With DFT (PBE), we obtain for Zr₆SiBi₂ [P6̄2m] a net moment of 0.0 μB/atom. With r2SCAN+U, we obtain for LiMn₂O₄ [P3̄m1] a net moment of 1.0 μB/atom. Calculations on Ni₃B [Pnma] with DFT (PBE) yield a density of 8.20 g/cm³, an energy above competing phases of -18 meV/atom, a cohesive energy of 5.39 eV/atom and a states at Fermi level of 0.70 per eV per atom. In the lab, it shows a density of 8.19 g/cm³ (X-ray). Calculations on RbAgS [Cmcm] with hybrid DFT (HSE06) yield a computed least direct gap of 3.33 eV. With optB86b-vdW, we obtain for B₂H₆ [C2/m] a volume of 9 Å³/atom. When B2H6 (P21/c) is measured, the volume is 9.92 Å³/atom (diffraction). Calculations on S₃O₄Br₆ [C2] with r2SCAN+D4 yield an energy of formation of -0.4 eV/atom. With hybrid DFT (HSE06), we obtain for CaBiO₂Br [P2₁/m] a computed least direct gap of 4.31 eV. With DFT (r2SCAN), we obtain for Fe3AlO6 [R-3] a net moment of 0.0 μB/atom.